Computed values

Within r²SCAN, BaMn2ThO6 in P4/mmm is found to have a volume per atom of 12.1 Å3/atom.
ThNCl in P4/nmm was studied in HSE06+D3, where its volume per atom equals 18.6 Å3/atom.
Within r²SCAN, Sr2CaWO6 in Imm2 is found to have a volume per atom of 14.2 Å3/atom. When Sr2CaWO6 (P21/c) is measured, the volume is 13.84 Å³/atom (293 K, diffraction).
Li3NbO4 in P-3m1 was studied in r²SCAN, where its volume per atom equals 11.8 Å3/atom. In the lab, Li3NbO4 (C2/m) shows a volume of 9.39 Å³/atom (20 K, diffraction).
Within r²SCAN, EuBO3 in P212121 is found to have a volume per atom of 10.8 Å3/atom. Experimentally, EuBO3 (P-1) has a volume of 11.64 Å³/atom (diffraction).
AcBr3 in P63/m was studied in r²SCAN, where its volume per atom equals 34.2 Å3/atom. As measured, it has a volume of 33.06 Å³/atom (diffraction).
CsNb4O6 in P4/mmm was studied in r²SCAN, where its volume per atom equals 13.4 Å3/atom.
Within GGA-PBE, LiSrP in Pnma is found to have a volume per atom of 21.8 Å3/atom.
Within r²SCAN, VReB in Ima2 is found to have a volume per atom of 10.9 Å3/atom.
zinc-blende BN was studied in GGA-PBE, where its volume per atom equals 6.0 Å3/atom. Experimentally, it has a volume of 5.91 Å³/atom (diffraction).
Within optB86b-vdW, Bi2O3 in Cmc21 is found to have a volume per atom of 18.5 Å3/atom. In experiments on Bi2O3 (P-421c), the volume is 16.91 Å³/atom (diffraction).
Within BEEF-vdW, KAu in P63/mmc is found to have a volume per atom of 36.9 Å3/atom.
Ti8Sb in P63/mmc was studied in r²SCAN, where its volume per atom equals 17.8 Å3/atom.
CaCo4O5 in Cmc21 was studied in r2SCAN+U, where its volume per atom equals 12.8 Å3/atom.
Li4Fe2O7(O2) in P1 was studied in GGA-PBE, where its volume per atom equals 12.1 Å3/atom.
Ba2YInTe5 in Cmc21 was studied in GGA-PBE, where its volume per atom equals 37.3 Å3/atom. In experiments on it, the volume is 35.49 Å³/atom (153 K, diffraction).